orthorhombic KNiCoSe2 (#21)
functional: DFT-r2SCAN
V/N: 20.8 Å³ per atom

LiTi2Pd (Fm-3m)
functional: DFT-PBE
V/N: 15.8 Å³ per atom

orthorhombic Pb3Zn2F10 (#71), no spin
functional: DFT-r2SCAN
V/N: 15.0 Å³ per atom

PbFCl-type ZrOS
functional: DFT-r2SCAN
V/N: 13.8 Å³ per atom
experiment: ZrOS (P213): volume 15.40 Å³/atom (diffraction)

orthorhombic SrPdSn (#62)
functional: DFT-PBE
V/N: 25.3 Å³ per atom

monoclinic Li7Pr2C (#10)
functional: DFT-r2SCAN
V/N: 23.0 Å³ per atom

FeCrO4 (Cmmm)
functional: r²SCAN+U
V/N: 9.8 Å³ per atom

rhombohedral CuZr3S6 (#148)
functional: DFT-r2SCAN
V/N: 20.3 Å³ per atom

orthorhombic HfTa2CAs (#63)
functional: DFT-r2SCAN
V/N: 15.1 Å³ per atom

LuPS (P4/nmm)
functional: DFT-r2SCAN
V/N: 18.2 Å³ per atom

hexagonal HfAuGa (#187)
functional: DFT-PBE
V/N: 18.2 Å³ per atom

monoclinic MnTe (#11)
functional: r²SCAN+rVV10
V/N: 29.3 Å³ per atom
experiment: MnTe (P63/mmc): volume 25.25 Å³/atom (diffraction)

orthorhombic RaCa2Bi2 (#62)
functional: r²SCAN+rVV10
V/N: 36.6 Å³ per atom

matlockite-type CaHCl
functional: DFT-r2SCAN
V/N: 16.7 Å³ per atom
experiment: volume 16.96 Å³/atom (diffraction)

monoclinic CsSb2 (#12)
functional: HSEsol
V/N: 38.8 Å³ per atom

rhombohedral CaSiF6 (#166)
functional: r²SCAN0
V/N: 10.6 Å³ per atom

cubic AuCd (#199)
functional: DFT-r2SCAN
V/N: 18.9 Å³ per atom
experiment: AuCd (Pm-3m): volume 18.30 Å³/atom (diffraction)

orthorhombic LuScPd (#62)
functional: DFT-r2SCAN
V/N: 21.9 Å³ per atom

monoclinic Mn3O4F (#15)
functional: r²SCAN+U
V/N: 11.1 Å³ per atom

orthorhombic AgFeCl3 (#20)
functional: r²SCAN+rVV10
V/N: 20.3 Å³ per atom

Tb6OsIr (P21/m)
functional: DFT-PBEsol
V/N: 25.8 Å³ per atom

triclinic HfTaO4Cl (#2), no spin
functional: DFT-r2SCAN
V/N: 16.4 Å³ per atom

tetragonal Si (#136)
functional: DFT-r2SCAN
V/N: 23.0 Å³ per atom
experiment: Si (Fd-3m): volume 20.02 Å³/atom (298 K, diffraction)

triclinic Rb2Cr3F9 (#1)
functional: r²SCAN+U
V/N: 14.8 Å³ per atom